Simulation summary

## half-Heusler TiPtGe (F$\bar{4}$3m, #216), at p = 3 GPa
DFT (PBEsol) results
average volume per atom: 17.0 A^3/atom

## Mg2HgZnTe4 (Pmm2)
N12 results
average volume per atom: 32.3 A^3/atom

## Cl (Cmce, #64)
BLYP+D3 results
average volume per atom: 27.7 A^3/atom
observed: volume 28.35 Å³/atom (100 K, diffraction)

## Ir$_{2}$ZnZr (I4/mmm, #139)
PET-OMat-S (machine-learned potential) results
average volume per atom: 16.0 A^3/atom

## RuRh$_{3}$ (P$\bar{6}$m2, #187)
BEEF-vdW results
average volume per atom: 14.2 A^3/atom

## BaV$_{2}$PdO$_{8}$ (P$\bar{3}$, #147)
SevenNet-l3i5 (machine-learned potential) results
average volume per atom: 15.4 A^3/atom

## KCuCl2 (I-42d), -1.5% biaxial strain in the (001) plane
MS1 results
average volume per atom: 24.9 A^3/atom

## ordered Sc$_{0.25}$In$_{0.25}$Al$_{0.5}$N (R$\bar{3}$m, #166), at p = 5 GPa
DFT (PBEsol) results
average volume per atom: 9.9 A^3/atom